First-principles data

crystal, space group, system, method, result, observed
tetragonal W2TlNaO8, I-4, -, r²SCAN, density 8.04 g/cm³; energy above competing phases 49 meV/atom; cohesive energy 5.47 eV/atom, -
CeOsB4, Cmmm, -, r²SCAN, net magnetic moment 0.0 μB/atom, -
triclinic Au3Ag3Sb2S6, P1, -, r²SCAN+rVV10, calculated band gap 1.1 eV, -
triclinic PdSiBr7, P-1, -, r²SCAN+rVV10, density 4.21 g/cm³; cohesive energy 2.80 eV/atom, -
TlSi2BTe6, P1, -, r²SCAN+rVV10, density 5.64 g/cm³; energy above competing phases 50 meV/atom; cohesive energy 3.39 eV/atom, -
tetragonal CrRb2F4, P4/mmm, -, HSE, calculated least direct gap 4.32 eV; density 3.24 g/cm³, -
monoclinic CuLi4SeO6, C2/m, -, r²SCAN, calculated least direct gap 1.80 eV, -
Pm2Bi4O9, C2/m, -, r²SCAN, density 8.38 g/cm³, -
orthorhombic MnYCaGe2, Cmcm, -, r²SCAN, density 4.99 g/cm³, -
Mn2FeCl6, P42/mnm, -, PBE+U, calculated band gap 3.0 eV, -
cubic MgCu2O4, Fd-3m, "double counting: following, kelvin: 600", "PBEsol+DMFT at 600 K with no U on the anions, paramagnetic", "paramagnet's gap by DMFT 0.0 eV; mass enhancement by DMFT 1.5; electronic heat capacity coefficient γ by DMFT, per formula unit 28.8 mJ/(mol K²); paramagnet's largest lasting local moment along one axis by DMFT 0.3 μB; largest instantaneous local moment along one axis by DMFT 0.91 μB", -
rhombohedral ordered Hf0.5Zr0.5N, R-3m, -, r²SCAN, net magnetic moment 0.0 μB/atom, -
rhombohedral TiBa2PoO6, R-3, -, r²SCANh, volume 15 Å³/atom, -
triclinic V2NaO3, P1, -, r²SCAN+U, net magnetic moment 0.0 μB/atom, -
orthorhombic CoYCsSe3, Cmcm, -, r²SCAN+rVV10, volume 29 Å³/atom, -
trigonal Cd2BaSb2, P-3m1, -, r²SCAN, volume 33 Å³/atom, -
tetragonal Y2Ti2O5S2 (yttrium titanium oxysulfide), I4/mmm, -, HSE, calculated least direct gap 1.96 eV, band gap 1.9 eV
orthorhombic AuCsTe, Pmma, -, HSE, calculated least direct gap 1.84 eV; density 5.96 g/cm³, -
tetragonal ZnBaAsF, P4/nmm, -, G0W0 with spin-orbit coupling, calculated band gap 1.2 eV, -
cubic Bi4Pt3Th3, I-43d, -, GGA-PBE, volume 26 Å³/atom, -
Li4GeS4, P42/nmc, -, r²SCAN, formation energy -1.2 eV/atom, -
tetragonal Bi2EuO4I, P4/mmm, -, r²SCAN, shear modulus 39 GPa; Young's modulus 98 GPa, -
NaLa(CO3)2, Pmc21, -, GGA-PBE, density 3.78 g/cm³; cohesive energy 6.13 eV/atom, -
C15 LaFe2, Fd-3m, -, r²SCAN, density 7.72 g/cm³; energy above competing phases 223 meV/atom; cohesive energy 4.20 eV/atom; states at Fermi level 1.00 per eV per atom, -
SrNb2O6, Pmm2, element: Li, the filling of voids (a learned potential's choice of filling), Li atoms taken up per formula unit 1, -
Li9BN4, C2/c, -, r²SCAN, density 1.58 g/cm³; energy above competing phases 39 meV/atom; cohesive energy 3.45 eV/atom, -
tetragonal CdBaSb2, I4/mmm, -, r²SCAN+rVV10, volume 32 Å³/atom, -
orthorhombic Cu3LiS2, Ibam, -, r²SCANh, volume 18 Å³/atom, -
monoclinic GaSbCl6, Cc, -, r²SCAN+rVV10, density 2.54 g/cm³; energy above competing phases 58 meV/atom; cohesive energy 2.89 eV/atom, -
cubic CrAc2H6, Fm-3m, -, HSE, calculated band gap 0.4 eV, -
hexagonal PtTbSi, P63/mmc, -, GGA-PBE, volume 20 Å³/atom, PtTbSi (Pnma): volume 18.48 Å³/atom (diffraction)
orthorhombic ZrScGe2, Amm2, -, GGA-PBE, density 6.11 g/cm³; energy above competing phases 3 meV/atom; cohesive energy 5.26 eV/atom; states at Fermi level 0.39 per eV per atom, -